First-principles data

According to PET-MAD-S 1.6 (machine-learned potential), Cr3Co3Ir2 (P-6m2) (+0.8% biaxial strain in the (0001) plane) has a volume of 12 Å³ per atom.
According to SevenNet-0 (machine-learned potential), Pb₄Nb₂O₉ (P3̄m1) has a volume of 17 Å³ per atom.
At the PET-MAD-S 1.6 (machine-learned potential) level, HfTiVN₃ (P3̄m1) (ordered P3̄m1 structure with 33% unlike-atom pairs) shows a volume of 10 Å³ per atom.
At the MACE-MPA-0 (machine-learned potential) level, Al₈As₇Sb (Pm) (-1.2% axial strain in the [010] direction) shows a volume of 24 Å³ per atom.
At the PET-OMAD-S+D3(BJ) (machine-learned potential) level, InGa2Sb3 (I-4m2) (+1.2% biaxial strain in the (100) plane) shows a volume of 30 Å³ per atom.
At the PET-OMat-S (machine-learned potential) level, Cd₂HgZnSe₄ (Cm) ((001) in-plane biaxial strain of +2%) shows a volume of 29 Å³ per atom.
At the PBE+D3(BJ) level, TaWS₄ (P3̄m1) ((0001) in-plane biaxial strain of -2.4%) shows a volume of 17 Å³ per atom.
At the DFT (LDA) level, Sc₂Ge₂Te₅ (P3̄m1) shows a volume of 27 Å³ per atom.
At the DFT-PBE level, Co₂GaAl (P4/mmm) ((100) in-plane biaxial strain of +1.6%) shows a volume of 12 Å³ per atom.
According to DFT-r2SCAN, rock-salt YSb (Fm-3m) (at 3 GPa) has a volume of 29 Å³ per atom. Experimentally, YSb (Fm-3m) at ambient pressure has a volume of 29.28 Å³/atom (diffraction).
At the GFN1-xTB (tight binding) level, PbSi₃C₄ (P3m1) (+0.75% axial strain in the [112̄0] direction) shows a volume of 13 Å³ per atom.
According to rev-vdW-DF2, GeBr4 (P21/c) (+1.5% biaxial strain in the (001) plane) has a volume of 35 Å³ per atom. Measurements on unstrained GeBr4 (P21/c) find a volume of 34.68 Å³/atom (93 K, diffraction).
According to DFT-PBEsol, MgAg5Cd4 (P4/mmm) has a volume of 18 Å³ per atom.
According to MACE-MPA-0 (machine-learned potential), Cd5HgS3Se3 (Cm) (+1% biaxial strain in the (001) plane) has a volume of 29 Å³ per atom.
According to DFT (LDA), Cd₄TeS₃ (P4̄3m) (+0.8% axial strain in the [111] direction) has a volume of 27 Å³ per atom.
According to DFT-r2SCAN, MgGeTi2O6 (R3) has a volume of 11 Å³ per atom.
At the DFT-PBE level, Zr₄CN₃ (Pm3̄m) shows a volume of 12 Å³ per atom.
According to PET-MAD-S 1.6 (machine-learned potential), PbPdS₂ (Imma) (pressure: 8 GPa) has a volume of 19 Å³ per atom.
At the DFT-PBEsol level, 4H-carborundum (initially P63mc, polymorph 1) shows a volume of 10 Å³ per atom. Experimentally, SiC (R3m) has a volume of 10.36 Å³/atom (diffraction).
According to PBE+D3(BJ), BiAsSb₆Se₁₂ (Pm) ((001) in-plane biaxial strain of -0.5%) has a volume of 26 Å³ per atom.
At the DFT-PBE level, SnNiPF (P4/mmm) shows a volume of 17 Å³ per atom.
At the PET-MAD-S 1.6+D3(BJ) (machine-learned potential) level, Rb₂CsScF₆ (I4/m) ((110) in-plane biaxial strain of -1.2%) shows a volume of 20 Å³ per atom.
At the DFT-r2SCAN level, cubic perovskite BaMoO₃ (Pm3̄m) (pressure: 5 GPa) shows a volume of 13 Å³ per atom.
At the DFT-r2SCAN level, In₃PAs₂ (I4̄m2) shows a volume of 28 Å³ per atom.
According to rigid-ion Morse (force field), LiNbO3-type ZnTiO3 (R3c) has a volume of 10 Å³ per atom.
At the PBE+U level, Sr₃FeGe₂O₈ (C2/c) shows a volume of 14 Å³ per atom.
At the DFT-PBE level, hexagonal molybdenum monophosphide (-1% axial strain in the [112̄0] direction) shows a volume of 15 Å³ per atom. Experiment gives unstrained MoP (P-6m2) a volume of 14.35 Å³/atom (diffraction).
At the DFT-PBE level, YSc₂In₂N₅ (R3m) ((0001) in-plane biaxial strain of +3%) shows a volume of 13 Å³ per atom.
At the DFT-PBEsol level, HfTiSi₄ (Amm2) shows a volume of 15 Å³ per atom.
At the PBE+U level, Mg₈TbGdAu₂ (Cmmm) shows a volume of 23 Å³ per atom.
At the DFT (LDA) level, GeSb₂Se₄ (I4̄m2) shows a volume of 26 Å³ per atom.
At the DFT-PBE level, FeB-type YNi (Pnma) shows a volume of 20 Å³ per atom. In experiments on YNi (Pnma), the volume is 20.34 Å³/atom (diffraction).